Simulation summary

With r2SCAN meta-GGA, we obtain for ordered GaP0.5Sb0.5 (space group P3m1, trigonal) a mean atomic volume of 24.4 Å^3/atom.
With DFT-LDA, we obtain for a thin (110)-oriented layer of Sc4Ru3Si (thickness ≈ 9 Å, indices referred to the ordered cell, Os substituted for the outermost Ru) a N(E) within ~0.2 eV of EF of 0.849 states/eV per atom.
With SCAN+rVV10, we obtain for neutral H in an interstitial position (H_i) in Sn2Ge3SiN8 (space group R3m, rhombohedral) (28-site supercell, all Δμ = 0 relative to the elemental phases) (remark: doubtful: it includes the strain energy of another functional's geometry) an E_form of 1.60 eV.
Calculations on the (11-20) surface of MgPbSnSe3 (space group P3m1) (4.1 Å film) with HSE06 hybrid DFT yield an electron affinity (EA) of 2.93 eV.
Calculations on La5Ga2 (1 0 0) (space group C2/c, monoclinic) (d_slab = 8.0 Å) with vdW-DF-cx yield an electron work function of 1.63 eV.
With HSE03, we obtain for hexagonal HfB2 (10-11) (d_slab = 10.6 Å) an electron work function of 4.29 eV. As measured, HfB2 (P6/mmm) has a work function of 3.85 eV.
Calculations on Ba2SiO4 (space group P2_1/m, monoclinic) with HSE06 hybrid DFT yield a mean atomic volume of 18.1 Å^3/atom. Experimentally, Ba2SiO4 (Pnma) has a volume of 15.84 Å³/atom (diffraction).
With SevenNet-0 (machine-learned potential), we obtain for Zn2PCl (space group I-42d, tetragonal) a mean atomic volume of 22.6 Å^3/atom.
With r2SCAN+rVV10, we obtain for a two-dimensional structure of MgNi3F8 (space group R-3m, rhombohedral) (2 layers thick) a largest local spin magnetic moment μ_spin of 1.750 μ_B.
Calculations on C at the N position (C_N) in LiCa2NSe (space group P4/mmm, tetragonal) (1/8 substitution) with CAM-B3LYP yield a theoretical HOMO-LUMO energy gap ΔEHL of 0.000 eV, a M_tot per cell of 1 μ_B and a largest local spin magnetic moment μ_spin of 0.599 μ_B.
With MACE-MPA-0+D3(BJ) (machine-learned potential), we obtain for SbSeO (space group C2, monoclinic) (remark: doubtful: it relaxed to a cell whose proportions differ from the given one's by over 8%) an enthalpy of formation of -0.87 eV per atom.
Calculations on W at the Ta position (W_Ta) (site 1 of 2) in TaIr (space group Pmma, orthorhombic) (1/12 substitution) with PET-OMat-S (machine-learned potential) yield a ΔE_sub of 0.66 eV.
Calculations on P at the C position (P_C) (site 1 of 6) in ordered Ge3.5Si1.5C3 (space group Cm, monoclinic) (16.7% P-doped) with DFT (PBEsol) yield a N(E) within ~0.4 eV of EF of 0.168 states/eV per atom.
With PET-OMat-S+D3(BJ) (machine-learned potential), we obtain for Ag6Ga4Al2Se9S3 (space group P1) a bulk modulus of 43 GPa.
Calculations on Al substituting for Ni in TaNi4Cu (space group F-43m) (1 in 16) with r2SCAN meta-GGA yield a length of lattice vector a of 6.580 angstrom, an average nearest-neighbor distance at the 6-coordinate dopant site of 2.307 angstrom and a change in average atomic volume of 1.263 %.
Calculations on P at the S position (P_S) (site 1 of 4) in HfZrNb2S8 (space group C2/m, monoclinic) (1/16 substitution) with HSE06+D3(BJ) yield a N(E) within ~0.4 eV of EF of 0.281 states/eV per atom.
Calculations on La4Sn2O (1 0 0) (space group I4/mmm, tetragonal) (d_slab = 7.2 Å) with DFT-LDA yield an electron work function of 3.05 eV.
With DFT (PBEsol), we obtain for Cl at the Se position (Cl_Se) in Sn3SeTe2 (space group P-3m1, trigonal) (1/4 substitution) a theoretical HOMO-LUMO energy gap ΔEHL of 0.000 eV.
With r2SCAN+rVV10, we obtain for Ba2LaRh (1 0 0) (space group P4/nmm, tetragonal) (d_slab = 10.2 Å) a surface energy of 0.69 J/m2.
Calculations on Ru2RhCo3 (space group P3m1, trigonal) with DFT (PBEsol) yield a mean atomic volume of 12.1 Å^3/atom.
With rev-vdW-DF2, we obtain for TaNb2Si2 (space group P4/mbm, tetragonal) a N(E) within ~0.2 eV of EF of 0.607 states/eV per atom.
With r2SCAN+SOC, we obtain for W5Mo (space group P4/mmm, tetragonal) a N(E) within ~0.2 eV of EF of 0.439 states/eV per atom.
With DFT-LDA, we obtain for CaAgZnSi2 (space group I-4m2, tetragonal) a N(E) within ~0.4 eV of EF of 0.201 states/eV per atom.
Calculations on Zn substituting for Ga in MgIn9Ga2 (space group P4/mmm) (1 in 4) with r2SCAN+D3(BJ) yield a N(E) within ~0.4 eV of EF of 0.384 states/eV per atom.
With DFT (PBEsol), we obtain for ScV4Ru5 (1 1 0) (space group P4/mmm, tetragonal) (d_slab = 4.2 Å) a N(E) within ~0.2 eV of EF of 0.937 states/eV per atom.
With HSE06 hybrid DFT, we obtain for In at the Li position (In_Li) in ferroelectric LiNbO3 (space group R3c, rhombohedral) (1/8 substitution) (remark: doubtful: it includes the strain energy of another functional's geometry) a ΔE_sub of 5.02 eV.
Calculations on the (001) surface of WSTe (space group F-43m) (5.1 Å film) with r2SCAN+SOC (remark: doubtful: it includes the strain energy of another functional's geometry) yield a surface energy of 0.50 J/m2.
With r2SCAN meta-GGA, we obtain for Mg2Cd2TeS3 (space group Cm, monoclinic) a mean atomic volume of 26.4 Å^3/atom.
With DFT (PBEsol), we obtain for Cu at the Au position (Cu_Au) in Sr8RhAu2 (space group C2/m, monoclinic) (1/6 substitution) a ΔE_sub of 1.73 eV.
Calculations on a neutral As vacancy (V_As) in SrAg6As2 (space group P4/mmm, tetragonal) (calculated in a cell of 36 atoms) with optB88-vdW yield a N(E) within ~0.4 eV of EF of 0.301 states/eV per atom.
With r2SCAN meta-GGA, we obtain for Pb at the Na position (Pb_Na) in CsRbNa2Se2 (space group P4mm, tetragonal) (1/8 substitution) a length of lattice vector a of 4.926 angstrom, a c-axis lattice parameter of 8.270 angstrom, an average nearest-neighbor distance at the 4-coordinate dopant site of 3.169 angstrom and a change in average atomic volume of 2.873 %.
With r2SCAN meta-GGA, we obtain for a thin (110)-oriented layer of TiCo2Si (approximately 8 Å thick, with Rh on the outermost Co sites) (remark: doubtful) a total magnetic moment per atom of 0.26 μB/atom.